Simulation summary

[HSE03] FeI2, sheet, -2.4% biaxial strain in its plane: theoretical band gap = 0.00 eV
[MACE-MPA-0 (machine-learned potential)] tetragonal SrCaTa2O6 (I-42m, no. 121): volume = 13.0 Å³/atom
[PBEsol] monoclinic Co5Ni (P2/m, no. 10), (001) biaxial strain, ε∥ = +1.5%, ε⊥ = 0: density of states within about 0.2 eV of the Fermi level = 1.130 states/eV per atom, spin polarisation near the Fermi level = -73.47 %, largest spin moment on one atom = 1.678 μB, mean in-plane stress, positive in tension = 8.127 GPa
[PBEsol] orthorhombic HfMnSi (Pnma, no. 62): net magnetic moment = 0.48 μB/atom
[PBEsol] BaTiO3 (Amm2), at 3 GPa: volume = 12.5 Å³/atom; vs experiment: BaTiO3 (Amm2) at ambient pressure: volume = 12.87 Å³/atom (diffraction)
[PBE] trigonal In2AlP3 (P3m1, no. 156), under biaxial strain of -1% in the (11-20) plane: strain normal to the (11-20) plane = 0.676 %
[PET-MAD-S 1.6 (machine-learned potential)] hexagonal zinc sulfide (P63mc, no. 186), uniaxial strain ∥ [0001]: -0.75%: volume = 19.5 Å³/atom; vs experiment: unstrained ZnS (16-layer polytype, P63mc): volume = 19.78 Å³/atom (diffraction)
[PBE] zinc telluride: theoretical band gap = 1.22 eV; vs experiment: band gap = 2.28 eV (298 K)
[PBE+D3] defect chalcopyrite cadmium gallium selenide, under biaxial strain of +1.5% in the (110) plane: hole mass (harmonic mean over directions) = 0.328 m_e
[PBE] Ge5Si6C5 (Cm): theoretical band gap = 0.00 eV
[PET-MAD-S 1.6 (machine-learned potential)] ZrTiO4 (Pmn21), +2% biaxial strain in the (001) plane, other dimensions held: energy relative to the unstrained cell = 11.83 meV/atom, mean in-plane stress, positive in tension = 4.812 GPa
[PBE] fluorite CdF2 (Fm-3m): lowest optical phonon at the zone centre (negative if imaginary) = 200.8 cm⁻¹, mean electronic relative permittivity = 2.818, long-wavelength refractive index (mean over directions) = 1.679, birefringence (extraordinary less ordinary index) = 0.000; vs experiment: electronic permittivity = 2.4 (fluorite), refractive index = 1.56 (at 589 nm, 298 K)
[PET-OMAD-S (machine-learned potential)] rock-salt cadmium telluride (Fm-3m, no. 225): shear modulus (Hill average) = 20.64 GPa, Young's modulus (Hill average) = 54.34 GPa, elastic constant C11 = 103.6 GPa, elastic constant C12 = 22.08 GPa, elastic constant C44 = 12.61 GPa, Poisson's ratio (Hill average) = 0.316; vs experiment: CdTe (F-43m): shear modulus = 14.2 GPa; CdTe (zincblende, F-43m): Young's modulus = 37 GPa, Poisson's ratio = 0.41
[PBEsol] rhombohedral Cd3Zn2O5 (R-3m, no. 166), at the lattice parameters of Mg3Zn2O5: mean distance to the nearest neighbour = 2.085 Å, mean distance from the Cd site to its 6 nearest neighbours = 2.187 Å
[GFN1-xTB (tight binding)] orthorhombic W3MoS8 (Imm2, no. 44), under biaxial strain of +1.5% in the (010) plane: mean electron effective mass = 0.72 m_e
[PBE] rhombohedral CsKF2 (R-3m, no. 166), at the lattice parameters of CsAgF2 (remark: doubtful): hole mass (harmonic mean over directions) = 2.881 m_e